Simulation summary

When Zn2GaMg (C2/m) is calculated with MACE-MPA-0 (machine-learned potential), the mean atomic volume is 17.5 A^3/atom.

We ran PBEsol on AuHf₂In (#139) and found that its mean atomic volume is 19.5 A^3/atom.

We ran r²SCAN on Ba₂O₆PbZr (#12) and found that its mean atomic volume is 15.3 A^3/atom.

We ran LDA on TiW (Pm-3m) and found that its mean atomic volume is 15.1 A^3/atom.

We ran PBEsol on Ag₂GaInPt₄ (#123) (2/2 SL) and found that its mean atomic volume is 15.8 A^3/atom.

We ran HSE06 on Cr2B (I4/mcm) and found that its mean atomic volume is 9.1 A^3/atom. When it is measured, the volume is 9.67 Å³/atom (diffraction).

We ran HSE06 on Cs2Au2TeSe (Amm2) (1 + 1 superlattice) and found that its mean atomic volume is 41.5 A^3/atom.

When PdPtAuZn (P4/mmm) (2 + 2 superlattice) is calculated with PBEsol, the mean atomic volume is 15.0 A^3/atom.

We ran LDA on Ca₂GeO₆Si (#225) (1/1 SL) and found that its mean atomic volume is 9.4 A^3/atom.

We ran HSE06 on AgAuF₂O₄Sr₄ (#12) and found that its mean atomic volume is 19.4 A^3/atom.

We ran PET-MAD-S 1.6 (machine-learned potential) on AgAu₃Cu₃In (#187) (3/3 SL) and found that its mean atomic volume is 16.0 A^3/atom.

When Cu₂InNi₂Y (#115) (2/2 SL) is calculated with PBEsol, the mean atomic volume is 14.6 A^3/atom.

We ran r²SCAN on TaTiSi2 (P21/m) (4 + 4 superlattice) and found that its mean atomic volume is 14.9 A^3/atom.

When Cu₃Mo₂Ni₃ (#187) is calculated with MACE-MPA-0 (machine-learned potential), the mean atomic volume is 12.6 A^3/atom.

We ran PBEsol on CdSc2O (R-3m) and found that its mean atomic volume is 16.2 A^3/atom.

We ran r²SCAN+D3(BJ) on HfZrI4Cl2 (Pm) (2 + 2 superlattice) and found that its mean atomic volume is 35.6 A^3/atom.

When AuGeInS₂Se₂ (#5) (1/1 SL) is calculated with PBEsol, the mean atomic volume is 23.6 A^3/atom.

When ordered Ta₂.₅Nb₂.₅Ru (#13) (2/2 SL) is calculated with r²SCAN, the mean atomic volume is 17.2 A^3/atom.

We ran PBEsol on Co₂MgSiSnZn₃ (#156) (2/2 SL) and found that its mean atomic volume is 14.7 A^3/atom.

We ran PBEsol on InScSe₂ (#160) and found that its mean atomic volume is 24.3 A^3/atom.

We ran SevenNet-0 (machine-learned potential) on GeNiSiTi (#6) and found that its mean atomic volume is 14.6 A^3/atom.

We ran r²SCAN on Co₂Nb (#227) and found that its mean atomic volume is 12.4 A^3/atom. In the lab, it shows a volume of 12.95 Å³/atom (diffraction).

When BaPt2Ag2Au (Cccm) is calculated with r²SCAN, the mean atomic volume is 21.0 A^3/atom.

When KAlSb (C2/m) is calculated with r²SCAN, the mean atomic volume is 33.0 A^3/atom.

When Cs2Al2BiAsH2 (P3m1) (2 + 2 superlattice) is calculated with PET-MAD-S 1.6 (machine-learned potential), the mean atomic volume is 27.4 A^3/atom.

We ran r²SCAN on zirconium germanate (#141) and found that its mean atomic volume is 11.8 A^3/atom. Experiment gives ZrGeO4 (I41/a) a volume of 10.41 Å³/atom (diffraction).

When IrNbSi (#62) is calculated with HSE06, the mean atomic volume is 14.6 A^3/atom. In the lab, IrNbSi (Pnma) shows a volume of 14.76 Å³/atom (diffraction).

When Cu₄GeS₃Se₃Ti (#8) (1/1 SL) is calculated with PBEsol, the mean atomic volume is 19.3 A^3/atom.

We ran MACE-MPA-0+D3(BJ) (machine-learned potential) on GeSSe (#7) (1/1 SL) and found that its mean atomic volume is 26.0 A^3/atom.

When CHf₂Zr₂ (#99) (2/2 SL) is calculated with BEEF-vdW, the mean atomic volume is 19.4 A^3/atom.

When Mg₂S₂SeTeZn₂ (#25) (1/1 SL) is calculated with HSE06, the mean atomic volume is 24.4 A^3/atom.

We ran r²SCAN on CdSSe₂ (#12) and found that its mean atomic volume is 23.1 A^3/atom.